Computed values

Formula, Symmetry, Case, Method, Calculated minimum direct energy gap [eV], experiment
w-BN, P63mc, +3% uniaxial strain parallel to [11-20], HSE06@PBE, 9.534, "BN (hexagonal (h-BN), P63/mmc): smallest direct gap 6.45 eV (film, doped, 300 K, photocurrent excitation spectroscopy)"
Cu3TaAs2I2, Cmm2, at 3 GPa, r2SCAN0, 2.212, -